{"compound": "MoNb2N3", "space_group": "Cmcm", "system": "neutral C interstitial (C_i), 36-atom supercell", "method": "r2SCAN", "DOS within ~0.4 eV of E_F [states/eV per atom]": 0.288}
{"compound": "CdAl", "space_group": "R-3m", "method": "PET-MAD-S 1.6 (machine-learned potential)", "average volume per atom [Å^3/atom]": 19}
{"compound": "Fe8SnGeSi6", "space_group": "R3", "method": "PBE", "crystal density [g/cm3]": 6.906, "mean distance to the closest neighbouring atom [Å]": 2.337, "unit-cell parameter a [Å]": 6.442, "c-axis lattice parameter [Å]": 16.19, "average distance d_avg from Ge to the 13 nearest atoms [Å]": 2.627, "average distance d_avg from Sn to the 13 nearest atoms [Å]": 2.707}
{"compound": "corundum-type In2O3(0001) surface", "space_group": "R-3c", "system": "9.8 Å thick", "measured": "In2O3 (Ia-3): ionisation energy 8.15 eV", "method": "HSE06@PBE", "IP [eV]": 7.5}
{"compound": "AlN(001) surface", "space_group": "Fm-3m", "system": "4.0 Å thick", "measured": "AlN (P63mc): ionisation energy 9.5 eV (air-exposed epitaxial film, unchanged after sputter and anneal, synchrotron ARUPS)", "method": "PBEsol", "IP [eV]": 5.0}
{"compound": "cubic AlLaO3", "space_group": "Pm-3m", "measured": "volume 11.08 Å³/atom (diffraction)", "method": "PBEsol", "average volume per atom [Å^3/atom]": 11}
{"compound": "ordered Hf0.5Zr0.5C", "space_group": "R-3m", "system": "F at the C position (FC), 25% F-doped", "method": "PBE", "unit-cell parameter a [Å]": 3.321, "c-axis lattice parameter [Å]": 19.51, "mean dopant–neighbour distance over the 6 closest atoms [Å]": 2.672, "change in cell volume per atom [%]": 21.29}
{"compound": "SnSTe", "space_group": "Pm", "system": "2D sheet, N = 2 layers", "method": "LDA", "DOS within ~0.2 eV of E_F [states/eV per atom]": 0.339}